First-principles data

SnGeTe2 [Cc] | r2SCAN | largest principal value of the r2SCAN BTE lattice thermal conductivity tensor at room temperature 1.66 W/mK
rubidium auride (RbAu) [Pm-3m, #221] | G0W0 with the Wannier-Mott model (from r2SCAN) (remark: estimated for the indirect exciton, with the direct one at 3.05 eV, and with the binding by the Wannier-Mott model) | calculated G0W0+BSE optical gap 1.51 eV
Lu3O4F [C2/c, #15], (11-2) surface | r2SCAN (remark: perhaps lowered by a distortion) | surface energy γ 0.80 J m-2
GeSiAs2 [R3m, #160] | r2SCAN+rVV10 | calculated bandgap energy 0.34 eV
Dy6ReO12 [P2_1/c, #14] | r2SCAN (remark: 4f moments left out) | total magnetic moment per atom 0.00 μB per atom
K5Se3 [I4/m, #87] | r2SCAN+rVV10 | shear modulus of elasticity 13 GPa | Young's modulus (Y) 33 GPa
Ag2InGaTe2Se2 [C2, #5], (101) surface | r2SCAN | surface energy γ 0.52 J m-2
rhombohedral perovskite lanthanum cobalt oxide, wavelength: 193 | HSE06 | refractive index n at 193 nm from the HSE06 band structure 2.47 | birefringence at 193 nm from the HSE06 band structure 0.055
HfZr7O16 [I-4m2, #119] | r2SCAN | volume per atom 11.3 Å³/atom
V2Mn5Co2Ga3 [Immm, #71], (101) surface | r2SCAN | surface energy γ 2.03 J m-2
Cs2PbGe [I-4c2, #120], temperature: 300 | Boltzmann equation in r2SCAN | mean relative spectral width of the phonon modes at room temperature from Boltzmann transport theory at the r²SCAN level 8.83 %
Ag2MgGeTe4 [I-42m, #121] | r2SCAN | total magnetic moment per atom 0.00 μB per atom
NbB4 [P63/mmc] | PBEsol | shear modulus of elasticity 150 GPa | Young's modulus (Y) 377 GPa
Sr2RhCd [P2_1/m, #11] | r2SCAN | calculated density 5.40 g/cm³ | formation energy ΔE_cp relative to the most competing phases 17 meV/atom | cohesion energy 2.83 eV atom⁻¹ | N(E_F) 0.42 per eV per atom
NdAsSe [Imm2, #44], gap: HSE06, wavelength: 589, thickness: 500 | r2SCAN+rVV10 (remark: 4f levels left out) | calculated Kane energy parameter of the lowest vertical band-to-band transition 4.59 eV
NbMoO4 [P-42_1m, #113] | r2SCAN+U | total magnetic moment per atom 0.00 μB per atom
BiSnSe2 [R-3m, #166] | r2SCAN+rVV10 | calculated density 7.45 g/cm³ | formation energy ΔE_cp relative to the most competing phases 143 meV/atom | cohesion energy 3.13 eV atom⁻¹ | N(E_F) 0.44 per eV per atom
zincblende aluminium phosphide | r2SCAN | volume per atom 20.6 Å³/atom
boron nitride (BN) [Pm, #6] | HSE06 | calculated direct band gap 2.22 eV; vs experimental value: BN (hexagonal (h-BN), P63/mmc): smallest direct gap = 6.45 eV (film, doped, 300 K, photocurrent excitation spectroscopy)
Ba11AlAs9 [Iba2, #45] | r2SCAN+rVV10 | incompressibility 33 GPa
Ag2InAlTe4 [I-4, #82], temperature: 300 | Boltzmann equation in r2SCAN | mean κ_lat at room temperature obtained by solving the phonon Boltzmann equation with r2SCAN force constants 1.60 W/mK | lowest directional κ_L at room temperature (r2SCAN, phonon BTE) 1.56 W/mK | ratio of maximum to minimum directional lattice thermal conductivity at room temperature from the Boltzmann transport equation with the r2SCAN functional 1.04 | mean relative spectral width of the phonon modes at room temperature from Boltzmann transport theory at the r²SCAN level 3.39 % | Wigner coherence term as a fraction of the total lattice thermal conductivity at room temperature (r2SCAN, Boltzmann transport) 4.55 %
AlC2P [I-42d, #122] | DD-r2SCANH | excess of the smallest direct bandgap over the fundamental bandgap at the DD-r2SCANH level 0.00 eV
Ti5Pb3 [Cmcm, #63] | r2SCAN | total magnetic moment per atom 0.00 μB per atom
PaAu2Sn [I4/mmm, #139], (112) surface | r2SCAN | surface energy γ 1.02 J m-2